First-principles data

orthorhombic Sn₂PbBaO₆ (No. 25), under 4 GPa pressure by DFT (LDA) -> mean atomic volume 13.2 Å³ per atom
cubic ordered Al₀.₇₅In₀.₂₅N (No. 221), -1% strain applied along the [110] axis by DFT (LDA) -> mean atomic volume 9.4 Å³ per atom
hexagonal Ge₂SiC (No. 187), under 1.5 GPa pressure by GFN1-xTB (tight binding) -> mean atomic volume 23.3 Å³ per atom
rhombohedral NiCoMo₄ (No. 166), under 1.5 GPa pressure by DFT (PBE) -> mean atomic volume 15.4 Å³ per atom
alpha-Sn (Fd-3m), at 1.5 GPa by DFT (LDA) -> mean atomic volume 32.9 Å³ per atom [expt.: Sn (Fd-3m) at ambient pressure: volume = 34.19 Å³/atom (diffraction)]
cubic Al₄ZnMgS₈ (No. 216) by DFT (PBE) -> mean atomic volume 18.8 Å³ per atom
cubic Mg₂SiO₄ (No. 227) by PET-OMat-S (machine-learned potential) -> mean atomic volume 9.7 Å³ per atom [expt.: volume = 9.36 Å³/atom (diffraction)]
trigonal GaIn₂AsSb₂ (No. 156) by DFT (LDA) -> mean atomic volume 29.4 Å³ per atom
tetragonal Zr₂LaKO₆ (No. 123) by PET-OMAD-S (machine-learned potential) -> mean atomic volume 14.1 Å³ per atom
HfTi2Mo3N6 (P3m1) by SCAN -> mean atomic volume 10.1 Å³ per atom
zinc blende CdSe (No. 216), (001) in-plane biaxial strain of +2% by DFT (PBEsol) -> mean atomic volume 28.5 Å³ per atom [expt.: unstrained CdSe (P63mc): volume = 28.05 Å³/atom (diffraction)]
monoclinic Ni₃CoB₂ (No. 5), (100) in-plane biaxial strain of -2.4% by MACE-MPA-0 (machine-learned potential) -> mean atomic volume 8.6 Å³ per atom
Li4PCl (R-3m), -1.5% biaxial strain in the (0001) plane by DFT (PBEsol) -> mean atomic volume 17.3 Å³ per atom
SnSi5 (P3m1), +2.4% biaxial strain in the (0001) plane by PET-OMAD-S (machine-learned potential) -> mean atomic volume 22.9 Å³ per atom
cubic CuCs₂F₆ (No. 225) by PW91 -> mean atomic volume 20.1 Å³ per atom [expt.: volume = 19.41 Å³/atom (diffraction)]
NiAs-type CrTe (No. 194), ferromagnetic configuration by DFT (r2SCAN) -> mean atomic volume 23.7 Å³ per atom [expt.: CrTe (P63/mmc): volume = 21.31 Å³/atom (diffraction)]
orthorhombic ordered Ge₀.₅Sn₀.₅O₂ (No. 65) by rigid-ion Morse (force field) -> mean atomic volume 10.6 Å³ per atom
tetragonal Fe (No. 139), (110) in-plane biaxial strain of -3.6% by MEAM (force field) -> mean atomic volume 11.6 Å³ per atom [expt.: unstrained Fe (Im-3m): volume = 11.64 Å³/atom (10 K, diffraction)]
T′-La2PdO4 (I4/mmm), at 2 GPa by DFT (r2SCAN) -> mean atomic volume 14.6 Å³ per atom [expt.: La2PdO4 (I4/mmm) at ambient pressure: volume = 14.82 Å³/atom (diffraction)]
monoclinic ordered Si₀.₅Ge₀.₁₂₅Sn₀.₃₇₅ (No. 3), +3% strain applied along the [010] axis by DFT (PBEsol) -> mean atomic volume 25.6 Å³ per atom
tetragonal Ru₂TaTi (No. 123), +0.5% strain applied along the [001] axis by DFT (PBEsol) -> mean atomic volume 14.8 Å³ per atom
cubic InY₃N₄ (No. 221) by DFT (PBEsol) -> mean atomic volume 14.0 Å³ per atom
tetragonal TiZrSr₂O₆ (No. 124) by MACE-MPA-0 (machine-learned potential) -> mean atomic volume 13.3 Å³ per atom
CsCl-type RhTi by MACE-MPA-0 (machine-learned potential) -> mean atomic volume 15.0 Å³ per atom [expt.: RhTi (P4/mmm): volume = 14.95 Å³/atom (diffraction)]